DFT results

In the lab, MnNiO3 (rhombohedral, R-3) shows a band gap of 2.2 eV (nanostructure, UV-visible absorption). According to PBE, ilmenite-type MnNiO3 (+4.5% axial strain in the [1-100] direction) (remark: not the ground state) has a calculated energy gap of 0.24 eV.

According to PBE0@PBE, PbAl2B2O7 (R32) has a calculated energy gap of 6.76 eV.